- fcc Ga: PBEsol total magnetic moment per atom 0.0 μ_B/atom
- Sr2La2MgTi3O12 (space group P1), carriers: electrons: HSE06 with spin-orbit coupling where it matters, over all directions electron effective mass 0.89 m_e
- B1 Ni1 Ta1 (space group No. 63): Ziman's formula (on r2SCAN's electron-phonon coupling, with PBEsol's spin-orbit correction) r2SCAN phonon-limited temperature coefficient of resistivity α at 300 K with any correction for spin-orbit coupling 0.388 % per K
- Rb2BaO2 (space group P21/c): PBE0 static dielectric constant ε0 12
- HgCd2 (space group I4/mmm), (111) surface: r2SCAN WF 4.0 eV
- Bi1 Br1 Ca1 Se2 (space group No. 12): r2SCAN density 5.27 g cm⁻³, formation energy ΔEcp relative to the most competing phases 24 meV per atom, cohesive energy per atom 3.50 eV/atom
- B4 Mn1 V1 W2 (space group No. 44): r2SCAN largest site-resolved magnetic moment 2.46 Bohr magnetons, saturation magnetic polarisation Js 0.00 T, Fermi-level spin polarization magnitude 0.00 %, lowest energy among non-FM spin configurations, referenced to FM -16 meV per magnetic atom
- In1 O4 Ru1 (space group No. 13): r2SCAN largest site-resolved magnetic moment 1.40 Bohr magnetons, saturation magnetic polarisation Js 0.00 T, lowest energy among non-FM spin configurations, referenced to FM -82 meV per magnetic atom
- CaGd2O4 (space group Fd-3m): Boltzmann equation in r2SCAN (remark: without scattering by spins) κph anisotropy ratio (max/min, 300 K, r2SCAN-BTE) 1.00, smallest eigenvalue of the κL tensor at 300 K (r2SCAN-BTE) 12.12 W/(m K), average κL (r2SCAN, 300 K) 12.12 W/(m K)
- Ti6ON2 (space group Pnnm): r2SCAN shear modulus μ 117 GPa, Young's modulus 295 GPa
- Rh5 Ru4 (space group No. 139), (100) surface plane: r2SCAN WF 4.4 eV
- Ag1 Ba1 Se3 Y1 (space group No. 63): r2SCAN+rVV10 density 5.92 g cm⁻³, formation energy ΔEcp relative to the most competing phases -22 meV per atom, cohesive energy per atom 4.79 eV/atom
- Ge1 P4 Si1 Zn2 (space group No. 82): HSE06 BTE-calculated κ_latt in the direction of easiest heat flow at 300 K (DFT-HSE06) 30.08 W/(m K)
- Ge1 Sc4 Se3 (space group No. 12): r2SCAN shear modulus μ 54 GPa, Young's modulus 134 GPa
- Ge3 Ti2 Zn1 (space group No. 38): linear response in r2SCAN λ 0.41
- C3 Hf2 Ti2 (space group No. 12): r2SCAN+rVV10 shear modulus μ 153 GPa, Young's modulus 365 GPa
- In4 Se3 (space group No. 58): PBEsol bulk modulus 35 GPa
- ZrGa4C4 (space group P-3m1): r2SCAN shear modulus μ 118 GPa, Young's modulus 284 GPa
- SrSb3O7 (space group Pnma): r2SCAN atomic volume 16 A^3/atom
- Cu2MgSiSe4 (space group Pmn21), temperature: 300: HSE06 component of the lattice thermal conductivity tensor along c at 300 K (DFT-HSE06, BTE) 3.45 W/(m K)
- ordered Mg0.5Cd0.5Te (space group No. 115): HSE06 BTE-calculated κ_latt in the direction of easiest heat flow at 300 K (DFT-HSE06) 6.68 W/(m K)
- Bi1 In1 S3 (space group No. 11): HSE06 computed VBM–CBM gap 2.0 eV; vs experiment: Bi1 In1 S3 (Pnma): band gap = 1.3 eV (film, 500 nm, optical absorption)
- cristobalite-type BAsO4: phonons at Γ and the response to a field (r2SCAN) DC dielectric constant specified in the AMSET settings 5.4, effective polar optical phonon energy 98 meV
- Ge2 Mn1 S14 Tm6 (space group No. 143): HSE06 (remark: 4f levels left out) computed VBM–CBM gap 2.4 eV
- Cd1 Mg2 S3 (space group No. 9): HSE06 computed VBM–CBM gap 3.6 eV
- Ag1 La1 O2 (space group No. 166): HSE06 computed VBM–CBM gap 4.2 eV
- Fe1 Ge1 Ta1 (space group No. 62): PBEsol bulk modulus 227 GPa
- AgInSnS4 (space group P4122), carriers: both: HSE06 HSE06 electron effective mass along the lightest direction 0.16 m_e, HSE06 conduction-band effective mass in the heavy-mass direction 0.16 m_e, assured DOS mass md* for electrons from HSE06 0.15 m_e, HSE06 conduction-band complexity factor 0.9, assured Fermi surface complexity factor for electrons from HSE06 0.9, smallest HSE06-calculated vertical energy difference between the electron band and the next band near the CB edge 0.39 eV
- CuGeO3 (space group P21/c): r2SCAN+U, with HSE06's ε∞ highest zone-centre phonon wavenumber with the longitudinal-optical (LO) correction 826 1/cm, static birefringence 0.697
- Ge1 S1 Se1 (space group No. 14): strained cells' levels (r2SCAN, without spin-orbit coupling) valence-band deformation potential 1.7 eV
- Y2AlGe3 (space group Pnma), (210) surface: PBEsol WF 3.8 eV
- Ba2 S3 Zn1 (space group No. 62): r2SCAN density 4.49 g cm⁻³, formation energy ΔEcp relative to the most competing phases -16 meV per atom, cohesive energy per atom 4.36 eV/atom; vs experiment: density = 4.52 g/cm³ (orthorhombic, calculated from lattice parameters)